Simulation summary

We ran PBE+D3(BJ) on VW₂MoS₈ [P3m1] (1 GPa) and found that its lattice constant a is 3.140 Å, its lattice constant c is 23.63 Å, its density is 6.344 g/cm³, its mean distance to the nearest neighbour is 2.385 Å, its shortest distance from S to its first shell of neighbours is 2.338 Å and its longest distance from S to its first shell of neighbours is 2.403 Å.
When Y₂Sc₃N₅ [Immm] is calculated with PBEsol, the lattice constant a is 3.274 Å, the lattice constant b is 4.650 Å, the lattice constant c is 16.40 Å, the density is 5.091 g/cm³ and the mean distance to the nearest neighbour is 2.280 Å.
We ran r2SCAN on Y₂O₃ [P4₂/nnm] and found that its formation energy is -3.4 eV/atom. Measurements on Y2O3 (Ia-3) find a formation enthalpy of -1906.7 kJ/mol.
We ran LDA on Ni₃GeSi₂ [Pm] (uniaxially strained by -1% along [001]) and found that its density of states within about 0.4 eV of the Fermi level is 0.302 states/eV per atom.
We ran PBE on Ga₆PAs₄Sb [R3] and found that its volume is 24 Å³/atom.
We ran PBEsol on a two-dimensional structure of ZrSnSe₄ (-0.8% equibiaxial in-plane strain) and found that its work function is 5.7 eV.
We ran PBE on Ti₃Co₃Ge₂Si [P6̄2m] and found that its density of states at the Fermi level is 0.943 states/eV per atom and its largest spin moment on one atom is 0.000 μB.
We ran RPBE on a two-dimensional structure of NiO (same cell size and shape as SnO) (remark: doubtful) and found that its work function is 4.5 eV.
We ran LDA on Al₄Se₃S [P3m1] (+1.5% (0001) biaxial strain) and found that its hole mass (harmonic mean over directions) is 0.399 m_e.
We ran LDA on Cu₂SSe [P3m1] (+2% (0001) biaxial strain) and found that its density of states within about 0.4 eV of the Fermi level is 0.341 states/eV per atom, its energy relative to the unstrained cell is 8.186 meV/atom and its mean in-plane stress, positive in tension is 3.531 GPa.
When Y₃ScO₆ [Cmc2₁] is calculated with MACE-MPA-0 (machine-learned potential), the energy relative to the P3m1 structure is -38.51 meV/atom.
When SiSn [Imm2] is calculated with PET-MAD-S 1.6 (machine-learned potential), the volume is 27 Å³/atom.
We ran LAK on KLi₆Sc [R3̄m] and found that its density of states within about 0.2 eV of the Fermi level is 0.790 states/eV per atom.
We ran PBEsol on stannite-type Cu₂CdSnSe₄ (uniaxially strained by +1% along [110]) and found that its volume is 24 Å³/atom. In the lab, unstrained Cu2CdSnSe4 (I-42m) shows a volume of 24.26 Å³/atom (diffraction).
We ran PBE+D3(BJ) on ZnAl2SnO6 [P-3m1] (-2% biaxial strain in the (0001) plane) (remark: without LO-TO splitting) and found that its highest zone-center phonon is 899 cm-1.
We ran PBE on AuCuIn8 [C222] (-4.5% biaxial strain in the (001) plane, other dimensions held) (remark: doubtful) and found that its density of states within about 0.2 eV of the Fermi level is 0.345 states/eV per atom.
We ran r2SCAN on Rb₂Pt₃S₄ [Fmmm] and found that its formation energy is -0.9 eV/atom.
We ran rSCAN on K₂PdC₂ [P3̄m1] (same cell size and shape as Rb₂PdC₂) and found that its electron effective mass is 0.39 m_e.
We ran PET-OMAD-S (machine-learned potential) on Ba₂PbSnO₆ [I4/m] (6 GPa) and found that its volume is 14 Å³/atom.
We ran PBE on Cd₂SeS [Pmn2₁] (+1.5% (001) biaxial strain) and found that its lattice constant a is 4.352 Å, its lattice constant b is 8.718 Å, its lattice constant c is 5.928 Å, its density is 4.959 g/cm³, its mean distance to the nearest neighbour is 2.604 Å and its shortest distance from Se to its first shell of neighbours is 2.677 Å.
When Li₂TaSbO₆ [R3] (under +4.5% shear between [0001] and [112̄0]) is calculated with PBEsol, the lowest optical phonon at the zone centre (negative if imaginary) is 159.6 cm⁻¹, the mean electronic relative permittivity is 4.647 and the long-wavelength refractive index (mean over directions) is 2.156.
We ran GFN1-xTB (tight binding) on WS₂ [P6₃/mmc] (under biaxial strain of +3.6% in the (0001) plane, other dimensions fixed) (remark: without LO-TO splitting) and found that its highest zone-center phonon is 425 cm-1. In experiments on WS2 (P63/mmc), the highest zone-centre phonon is 438 cm⁻¹ (at 300 K, by infrared reflectance, on a pressed pellet).
When Ta₂Si₄C₃Ge₃ [P3m1] is calculated with optB88-vdW, the density of states within about 0.4 eV of the Fermi level is 0.334 states/eV per atom.
When Si4Ge5C [R3m] is calculated with GFN1-xTB (tight binding) (remark: without LO-TO splitting), the highest zone-center phonon is 519 cm-1.